Computed values

Compound	Space group	Case	Theory	Remark	Result	experiment
hexagonal Ga2Cu3Y (10-10)	No. 194	7.1 Å film	LDA	-	density of states within about 0.2 eV of the Fermi level 0.443 states/eV per atom	-
rhombohedral Ba3As (11-20)	No. 166	4.6 Å film	GGA-PBEsol	-	density of states within about 0.2 eV of the Fermi level 1.816 states/eV per atom	-
hexagonal RhScAs (10-10)	No. 189	22.7 Å film	HSE03	-	density of states within about 0.2 eV of the Fermi level 0.549 states/eV per atom	-
Ga2SnBi2	I4/mmm	(101) surface, 7.5 Å film	HSE	doubtful	density of states within about 0.2 eV of the Fermi level 0.398 states/eV per atom	-
tetragonal In5ZnRh2 (001)	No. 84	7.1 Å film	r²SCAN+rVV10	-	density of states within about 0.2 eV of the Fermi level 0.476 states/eV per atom	-
monoclinic Co2Fe8Si (100)	No. 12	13.7 Å film	r²SCAN	-	density of states within about 0.2 eV of the Fermi level 0.549 states/eV per atom; spin polarisation near the Fermi level -46.99 %; largest spin moment on one atom 3.058 μB	-
rhombohedral Ag2LaCa2Ge2 (11-20)	No. 166	9.1 Å film	r²SCAN+SOC	-	density of states within about 0.2 eV of the Fermi level 0.398 states/eV per atom	-
orthorhombic Mo2WGe4Si2 (110)	No. 42	8.0 Å film	N12	-	density of states within about 0.2 eV of the Fermi level 0.508 states/eV per atom	-
orthorhombic Zn2YGe2 (001)	No. 63	6.0 Å film	r²SCAN	-	density of states within about 0.2 eV of the Fermi level 0.482 states/eV per atom	-
trigonal Sc3Sb2S (11-20)	No. 164	7.8 Å film	r²SCAN+SOC	-	density of states within about 0.2 eV of the Fermi level 0.437 states/eV per atom	-
monoclinic In2Au3Pt (100)	No. 12	12.7 Å film	r²SCAN+SOC	-	density of states within about 0.2 eV of the Fermi level 0.276 states/eV per atom	-
TiPt8	-	(100) film, about 8 Å thick, with Pd for the outermost Pt	GGA-PBEsol	-	density of states within about 0.2 eV of the Fermi level 1.115 states/eV per atom	-
IrZn2Ge	-	(0001) film, about 8 Å thick (on the ordered crystal's own axes), with Cd for the outermost Zn	HSE	-	density of states within about 0.2 eV of the Fermi level 0.145 states/eV per atom	-
Ti4Mo	P21/m	(010) surface, 8.7 Å film	rev-vdW-DF2	-	density of states within about 0.2 eV of the Fermi level 1.485 states/eV per atom	-
IrTiHf2O8	-	(010) film, about 10 Å thick ({110} on the underlying tetragonal axes), with Se for the outermost O	GGA-PBEsol	doubtful	density of states within about 0.2 eV of the Fermi level 0.241 states/eV per atom	-
tetragonal W5As4	No. 87	-	HSE	-	density of states within about 0.2 eV of the Fermi level 0.302 states/eV per atom	-
rhombohedral Al4Ag3 (11-20)	No. 166	4.4 Å film	GGA-PBEsol	doubtful: the cells may differ in a second way, such as a distortion that only some of them made, so their differences needn't come from the stated change	density of states within about 0.2 eV of the Fermi level 0.239 states/eV per atom	-
orthorhombic Cu3Ca2O5	No. 65	-	GGA-PBEsol	-	density of states within about 0.2 eV of the Fermi level 0.298 states/eV per atom; shear modulus (Hill average) 52.54 GPa; Young's modulus (Hill average) 138.2 GPa; Poisson's ratio (Hill average) 0.316; longitudinal speed of sound in a polycrystal 6.226 km/s; transverse speed of sound in a polycrystal 3.232 km/s	-
RhFe2Ti	-	(110) film, about 8 Å thick, with Mn for the outermost Fe	GGA-PBEsol	doubtful	density of states within about 0.2 eV of the Fermi level 0.933 states/eV per atom; spin polarisation near the Fermi level -36.18 %; largest spin moment on one atom 3.398 μB	-
rock-salt scandium monoselenide (110)	-	9.5 Å film	r²SCAN+D3(BJ)	-	density of states within about 0.2 eV of the Fermi level 0.730 states/eV per atom	-
Mn2CaNP	-	(100) film, about 7 Å thick (on the ordered crystal's own axes), with Zn for the outermost Mn	r²SCAN	-	density of states within about 0.2 eV of the Fermi level 0.467 states/eV per atom; spin polarisation near the Fermi level 17.74 %; largest spin moment on one atom 2.328 μB	-
hexagonal MoHf5N6 (10-10)	No. 189	4.6 Å film	HSE	-	density of states within about 0.2 eV of the Fermi level 0.510 states/eV per atom	-
β-cobalt	-	-	PBEsol+SOC	-	density of states within about 0.2 eV of the Fermi level 1.143 states/eV per atom; largest spin moment on one atom 1.619 μB; largest orbital moment on one atom, in size 0.068 μB	Co (cubic close-packed (fcc), nanocrystalline, Fm-3m): ordered moment = 1.8 μB (film, 21.6 nm, for Co, 300 K, SQUID magnetometry)
orthorhombic Ag3AuMg (110)	No. 63	7.9 Å film	GGA-PBEsol	-	density of states within about 0.2 eV of the Fermi level 0.310 states/eV per atom	-
orthorhombic Au3Sc	No. 59	-	r²SCAN	-	density of states within about 0.2 eV of the Fermi level 0.381 states/eV per atom	-
hexagonal SnZnBa	No. 194	-	r²SCAN	-	density of states within about 0.2 eV of the Fermi level 0.190 states/eV per atom	-
tetragonal AuPdSc2	No. 123	-	HSE	doubtful	density of states within about 0.2 eV of the Fermi level 0.511 states/eV per atom	-
monoclinic Mo3Zr2Ge4 (010)	No. 14	10.2 Å film	GGA-PBEsol	-	density of states within about 0.2 eV of the Fermi level 0.639 states/eV per atom	-
CoPtNi2	I-4m2	(100) surface, 3.6 Å film	HSE	-	density of states within about 0.2 eV of the Fermi level 0.298 states/eV per atom; spin polarisation near the Fermi level -20.33 %; largest spin moment on one atom 2.346 μB	-
tetragonal Pt8Ir (110)	No. 139	5.9 Å film	r²SCAN+SOC	-	density of states within about 0.2 eV of the Fermi level 1.407 states/eV per atom	-
tetragonal GaNbZr	No. 129	-	optB88-vdW	-	density of states within about 0.2 eV of the Fermi level 0.831 states/eV per atom	-
tetragonal RhIr2 (001)	No. 141	11.4 Å film	HSE	-	density of states within about 0.2 eV of the Fermi level 0.888 states/eV per atom	-